Simulation summary

SnPtS4 [Pma2]; DFT-r2SCAN; ΔH$_f$ -0.51 eV per atom
NiMo2Si2 [C2/m]; PET-OMat-S (machine-learned potential); volume per atom 13.5 Å3/atom
CoRuNi2Cu8 [I4/mmm]; DFT-PBEsol; bulk modulus B$_0$ 194 GPa
Li$_9$NSe$_3$ [Pm$\bar{3}$m]; MACE-MPA-0+D3(BJ) (machine-learned potential); Voigt–Reuss–Hill shear modulus 41.95 GPa; Young's modulus (Voigt–Reuss–Hill average) 100.2 GPa; c$_{11}$ 100.3 GPa; c$_{12}$ 31.62 GPa; c$_{44}$ 47.97 GPa; Poisson's ratio (Voigt–Reuss–Hill average) 0.194
Mg$_2$YAsO$_6$ [R3], R3 order with 54% unlike pairs; DFT-r2SCAN; total energy with respect to the R3 configuration with 100% unlike-atom pairs -36.57 meV per atom
α-ThSi2-type LaSi2 [I41/amd]; DFT-r2SCAN; mean density of states in a window of roughly ±0.4 eV centred on E$_F$ 0.498 states/eV per atom
Pt2Ni9Ge [I4/mmm], I4/mmm order with 67% unlike pairs; DFT-r2SCAN; density 11.75 g/cc; average nearest-neighbor distance 2.532 Å; a 5.098 Å; unit-cell edge length c 21.56 Å
BeZnHgSe$_3$ [Cm]; B3LYP; calculated E$_g$ (direct) 2.112 eV
AgAlSe2 [Fdd2]; DFT-PBEsol (remark: doubtful: it relaxed to a cell whose proportions differ from the given one's by over 8%); volume per atom 24.1 Å3/atom; vs experimental value: AgAlSe2 (I-42d): volume 23.83 Å³/atom (diffraction)
Ag$_4$Ni$_4$Bi [I4/mmm]; DFT-PBEsol; ΔH$_f$ 0.26 eV per atom
AgCu [P2$_1$/m], +1.5% uniaxial strain along [001]; DFT-PBEsol; mean density of states in a window of roughly ±0.2 eV centred on E$_F$ 0.302 states/eV per atom; strain energy 0.876 meV per atom; uniaxial stress (+ tensile, − compressive) 1.352 GPa
Ta$_2$MnPd$_9$ [I4/mmm], -1.2% uniaxial strain along [100]; DFT-PBEsol (remark: not the ground state); volume per atom 14.7 Å3/atom
Pt$_3$Ag$_5$ [R$\bar{3}$m]; DFT-r2SCAN; bulk modulus B$_0$ 160 GPa
GeH$_3$BCl$_5$NSi [P2$_1$/m]; GLLB-SC; electron effective mass m* 3.33 m_0
MgCdBeZnS$_4$ [I$\bar{4}$]; PET-OMAD-S (machine-learned potential); volume per atom 19.8 Å3/atom
Ag$_{15}$P$_4$S$_{16}$Cl$_3$ [I$\bar{4}$3d], -3% biaxial strain in the (110) plane; DFT-PBEsol (remark: doubtful: the cells may differ in a second way, such as a distortion that only some of them made, so their differences needn't come from the stated change); volume per atom 20.3 Å3/atom; vs experimental value: unstrained Ag15P4S16Cl3 (I-43d): volume 21.49 Å³/atom (diffraction)
SrS3 [P-421m]; DFT-r2SCAN; directionally averaged hole effective mass (harmonic mean) 1.319 m_0; Voigt–Reuss–Hill shear modulus 25.75 GPa; Young's modulus (Voigt–Reuss–Hill average) 64.35 GPa; c$_{11}$ 75.15 GPa; c$_{12}$ 44.27 GPa
Y5S6 [C2/m]; PET-OMat-S (machine-learned potential) (remark: without LO-TO splitting); highest-frequency Γ mode without LO–TO splitting 297 cm-1
TaIr$_3$ [I4/mmm]; RPA@r²SCAN (remark: doubtful: it includes the strain energy of another functional's geometry); ΔH$_f$ -0.66 eV per atom
V2CrRh9 [P4/mmm]; DFT-PBEsol; volume per atom 13.2 Å3/atom
TaW$_2$N$_3$ [R32]; DFT-r2SCAN; calculated E$_g$ 0.00 eV
ZrTiAg8 [C2/m]; DFT-HSE06; mean density of states in a window of roughly ±0.2 eV centred on E$_F$ 0.425 states/eV per atom
WSnO$_4$ [Pnna], +3.6% shear strain between [010] and [001]; PBE0; calculated E$_g$ (direct) 2.909 eV; vs experimental value: unstrained WSnO4 (β (cubic), P213): band gap 2.7 eV (direct, approximate)
Ti5Te4 [I4/m]; r²SCAN-L; mean density of states in a window of roughly ±0.2 eV centred on E$_F$ 0.793 states/eV per atom